With HSE06 with spin-orbit coupling where it matters, at 300 K, we obtain for monoclinic As1 Ge1 Sb1 Zn1 (#9) a density-of-states mass of the holes in HSE06 of 0.24 mₑ. Calculations on the (0001) surface of Ti2AlC MAX phase (P63/mmc) with r²SCAN (remark: on the Al side of (0001), next to Al) yield an energy of H2O's fragments side by side in r2SCAN of -1.34 eV. As measured, AgAlSe2 (I-42d) has a band gap of 2.55 eV. With r²SCANh, we obtain for chalcopyrite AgAlSe2 (I-42d) a calculated band gap of 2.4 eV. With r²SCAN, we obtain for a neutral vacant zinc site in orthorhombic Cs2 S4 Zn3 (#72) (zinc-rich environment) a formation energy of 3.5 eV.